Computed values

Compound, Symmetry, System, lab value, Theory, Remark, Result
chalcopyrite cadmium germanium phosphide, "I-42d, #122", -, band gap = 1.72 eV (chalcopyrite), DD-RSH-CAM, -, calculated largest spacing between adjacent energy levels near the Fermi level 1.535 eV; calculated E_gap (HOMO-LUMO) 1.535 eV
RhMoNb14, "P4/mmm, #123", "neutral point defect V(Nb) (site 2 of 5), 32-site supercell", -, LAK, -, density of states N(E) averaged over approximately EF ± 0.4 eV 0.934 states/eV per atom
Ag2SrTeS, "Cmcm, #63", -, -, HSE06, -, ρ_calc 5.864 g/cm³; average distance from each atom to its closest neighbor 2.803 Å; a-axis lattice constant 6.711 Å; unit cell dimension b 14.16 Å; length of lattice vector c 5.520 Å; Te–neighbour distance averaged over the 4 closest atoms 2.933 Å
Ge4Se3Te, "P21/m, #11", -, -, HSE12s, -, calculated minimum direct energy gap 1.116 eV
Cu6AuPt, "P4/mmm, #123", "point defect Fe(Pt), 1 of 4 replaced", -, PBEsol, -, density of states N(E) averaged over approximately EF ± 0.4 eV 0.385 states/eV per atom; spin polarization around the Fermi energy -29.70 %; total spin moment per cell 2.649 μ_B; largest single-site spin moment (m_max) 2.736 μ_B
TiNbGe, P4/nmm, "Sc substituting for Ti, 1 in 8", -, HSE06, -, density of states N(E) averaged over approximately EF ± 0.4 eV 0.509 states/eV per atom
AgTeO3, "C2/m, #12", -, -, r2SCAN+D3(BJ), -, "ρ_calc 6.282 g/cm³; average distance from each atom to its closest neighbor 1.935 Å; a-axis lattice constant 8.227 Å; unit cell dimension b 7.373 Å; length of lattice vector c 6.149 Å; ∠(a, c) of the conventional cell 126.5 deg"
delafossite CoPtO2, -, "point defect Cu(Pt), 1 of 7 replaced", -, r²SCAN, -, a-axis lattice constant 2.814 Å; length of lattice vector c 17.77 Å; avg. dopant–NN distance (2 neighbors) 1.958 Å; volumetric strain based on volume per atom -0.672 %
Rh4YB4, "P42/nmc, #137", "point defect Ga(B), 1 of 16 replaced", -, HSE06, -, density of states N(E) averaged over approximately EF ± 0.4 eV 0.296 states/eV per atom
ZrSc3(110) slab, "P4/mmm, #123", 6.8 Å thin film, -, HSE06, -, calculated bandgap energy 0.00 eV
trichromium silicide, "Pm-3n, #223", -, -, r²SCAN, -, density of states N(E) averaged over approximately EF ± 0.4 eV 0.649 states/eV per atom
RuY2Ca(110) slab, "P4/mmm, #123", 9.6 Å thin film, -, rev-vdW-DF2, doubtful: it includes the strain energy of another functional's geometry, surface energy 1.00 J m⁻²
Ga2Al3NP4, "P1, #1", -, -, HSE06, -, mean Ga NN distance 2.192 Å
gadolinium aluminate perovskite, -, -, "ordered moment = 6.1 μB (for Gd, below 0.83 of the Néel temperature, neutron diffraction)", r²SCAN, -, largest single-site spin moment (m_max) 6.865 μ_B
chalcopyrite SnCdSb2, -, -, -, PBEsol, -, ρ_calc 5.748 g/cm³; average distance from each atom to its closest neighbor 2.806 Å; a-axis lattice constant 6.519 Å; length of lattice vector c 12.90 Å; Cd–neighbour distance averaged over the 4 closest atoms 2.798 Å
cadmium oxide, "P63/mmc, #194", -, CdO (Fm-3m): volume = 12.94 Å³/atom (diffraction), HSE06, -, V/N 15.3 Å3/atom
RhRuZrMg, "F-43m, #216", -, -, r²SCAN, -, enthalpy of formation -0.60 eV/atom
In3Ti9O2, "P-3m1, #164", "neutral point defect In(Ti) (13-fold site), 28-site supercell, all Δμ = 0 relative to the elemental phases", -, HSE06, doubtful: it includes the strain energy of another functional's geometry, formation enthalpy 1.09 eV
Zn3S2Se(11-20) slab, "P3m1, #156", 7.7 Å thin film, -, HSE06@PBE, -, calculated minimum direct energy gap 3.353 eV
In8P4As3Sb, "Cm, #8", "point defect Cd(In) (site 7 of 8), 1 of 16 replaced", -, PBEsol, -, substitution energy 0.51 eV
Sn2Pt(010) slab, "P21/c, #14", 13.1 Å thin film, -, HSE06, doubtful: it includes the strain energy of another functional's geometry, surface energy 0.84 J m⁻²
IrYCa(110) slab, "F-43m, #216", 16.6 Å thin film, -, HSE06, doubtful: it includes the strain energy of another functional's geometry, surface energy 0.88 J m⁻²
BiFeBa2O6, "Fm-3m, #225", -, -, r²SCAN, not the ground state, magnetic moment 0.30 Bohr magnetons per atom
Cd2SSe, Pmmn, -, -, LDA, -, density of states N(E) averaged over approximately EF ± 0.2 eV 0.274 states/eV per atom
NiPd3Sb8, "R-3, #148", -, -, PBEsol, -, enthalpy of formation -0.33 eV/atom
ZnHgCdS3, "Pmm2, #25", "point defect Ga(Zn) (site 2 of 2), 1 of 4 replaced", -, r²SCAN, -, substitution energy 1.01 eV
NiPt3W, -, "(010) film, ~14 Å thick, indexed on the ordered crystal's axes, outermost Pt replaced by Pd", -, LDA, -, calculated bandgap energy 0.00 eV
In2PSb, "P3m1, #156", "point defect Se(P), 1 of 9 replaced", -, HSE06, -, density of states N(E) averaged over approximately EF ± 0.4 eV 0.119 states/eV per atom
PdAl, P213, "Li substituting for Pd, 1 in 16", -, r²SCAN, doubtful, substitution energy 1.25 eV
FeB, Cmcm, "Sc substituting for Fe, 1 in 12", -, HSE06, -, density of states N(E) averaged over approximately EF ± 0.4 eV 0.254 states/eV per atom; spin polarization around the Fermi energy -18.86 %; total spin moment per cell 27.31 μ_B; largest single-site spin moment (m_max) 2.821 μ_B
BiSb3Se4Te2, "Cm, #8", "sheet, 3 layers thick", -, LDA, doubtful, E_vac − E_CBM 5.12 eV
double perovskite ReCoSr2O6, -, "neutral point defect V(Sr), 30-site supercell, all Δμ = 0 relative to the elemental phases", -, PBEsol, doubtful, formation enthalpy 4.85 eV